DFT results

Au3Hg2In3Se8 [P-4] by HSE06 hybrid DFT => calculated band gap 0.00 eV
BiNO2F6 [Cmmm] by HSE06+D3 (remark: doubtful) => hole mass (harmonic mean over directions) 3.977 m_e
PbSnO3 [C2/m], at a pressure of 6 GPa by PET-OMAD-S (machine-learned potential) => volume 14.1 Å³ per atom [experimental value: PbSnO3 (Fd-3m) at ambient pressure: volume = 15.39 Å³/atom (diffraction)]
K2PdF3Cl [Amm2] by DFT (PBEsol) => elastic Debye temperature 223.7 K